DFT results

Compound  Symmetry  System  Functional  Remark  Result  measured
BiSbTe3  R3m  -  r2SCAN+D4  doubtful: the gap is so narrow that the bands may be inverted  hole effective mass mh* harmonically averaged over directions 0.034 mₑ  BiSbTe3 (R-3m): hole mass = 0.14 m_e (single crystal, cyclotron mass, field normal to sample surface, p-type metallic sample, Shubnikov-de Haas oscillations)
ordered Mg0.25Zn0.75O  Cm, #8  (010) slab, film 8.1 angstroms in thickness  optB88-vdW  -  VBM depth below vacuum 6.16 eV  -
Na2 Ni1 O2  Immm, #71  neutral missing Ni atom, supercell of 35 atoms  AM05  -  M_tot per cell 2 μ_B; maximum atom-resolved spin moment 0.361 μ_B  -
α-tantalum metal  -  (110) slab, film 11.6 angstroms in thickness  PBEsol  -  work function φ 4.84 eV  work function = 4.8 eV (bcc, (110) face)
chalcopyrite CuAlS2  I-42d  (110) surface, 7.6 Å film  PBE  -  electron affinity 3.73 eV  -
D022-TiGa3  I4/mmm  (100) surface, 5.6 Å film  LDA  doubtful: it includes the strain energy of another functional's geometry  specific surface energy 1.79 J/m²  -
Mg2AuCd  Fm-3m  (110) surface, 9.4 Å film  PBE+D3(BJ)  -  D(E) averaged from about 0.2 eV below to about 0.2 eV above EF 0.310 states/eV per atom  -
orthorhombic thallous iodide  -  -  rev-vdW-DF2  -  atomic volume 39.0 Å³ per atom  volume = 38.86 Å³/atom (diffraction)
ZnAl2Se4  Fd-3m  -  PBE  -  atomic volume 22.3 Å³ per atom  ZnAl2Se4 (I-4): volume = 23.58 Å³/atom (diffraction)
Al1 In1 Mg1 O4  Imma, #74  Ge substitutional on Al, sublattice concentration 1/4  SCAN  doubtful: it includes the strain energy of another functional's geometry  substitutional energy 5.79 eV  -
Cu2InAlO4  R-3m  neutral Al-on-In antisite, 32-atom cell  SCAN  -  calculated max. energy gap near EF 1.174 eV; calculated energy gap between occupied and unoccupied states 1.174 eV  -
rock-salt titanium monocarbide  Fm-3m, #225  neutral C self-interstitial, supercell of 32 atoms  PBE  -  D(E) averaged from about 0.4 eV below to about 0.4 eV above EF 0.183 states/eV per atom  -
C1 Hf1 N1 Nb1  R3m, #160  -  r2SCAN+rVV10  -  D(E) averaged from about 0.2 eV below to about 0.2 eV above EF 0.310 states/eV per atom; Fermi-surface average of vF 7.151 10⁵ m/s  -
F2 I2 K1 Y1  R3m, #160  isolated sheet, 1 layer thick  r²SCAN  -  calculated E_gap 0.00 eV  -
Co1 Ti1  Pm-3m, #221  (110) slab, film 12.5 angstroms in thickness  LDA  doubtful  specific surface energy 2.07 J/m²  -
Ga5 In1 Te6  Cm, #8  isolated sheet, 2L  r2SCAN+D3(BJ)  -  electron affinity 3.87 eV  -
ordered Hf0.5Zr0.5O2  P2_1/m, #11  (010) slab, film 7.1 angstroms in thickness  PBE  doubtful: it includes the strain energy of another functional's geometry  specific surface energy 0.93 J/m²  -
N5 Sc4 Y1  C2/m, #12  (100) slab, film 9.3 angstroms in thickness  PET-OMat-S+D3(BJ) (machine-learned potential)  -  specific surface energy 3.30 J/m²  -
C3 Hf1 N3 Ti5  Pm, #6  neutral missing C atom (site 2 of 3), supercell of 24 atoms  PBE  -  D(E) averaged from about 0.4 eV below to about 0.4 eV above EF 0.349 states/eV per atom  -
Ga3AsBi2  Imm2  (010) surface, 6.5 Å film  PBEsol  -  specific surface energy 0.47 J/m²  -
TaSnS4  P2/m  sheet, 1 layer  LDA  -  energy of cleavage 0.34 J/m²  -
Al1 Cu3 In2 O6  C2/m, #12  neutral Al-on-Cu antisite defect (4-fold site), supercell of 36 atoms  PBE  -  calculated max. energy gap near EF 0.483 eV; calculated energy gap between occupied and unoccupied states 0.067 eV  -
CuPt-type In0.5Ga0.5P  -  (11-20) slab, film 8.1 angstroms in thickness  MACE-MPA-0 (machine-learned potential)  -  specific surface energy 0.56 J/m²  -
WSiC2  P63mc  -  PET-OMat-S (machine-learned potential)  -  K0 218 GPa  -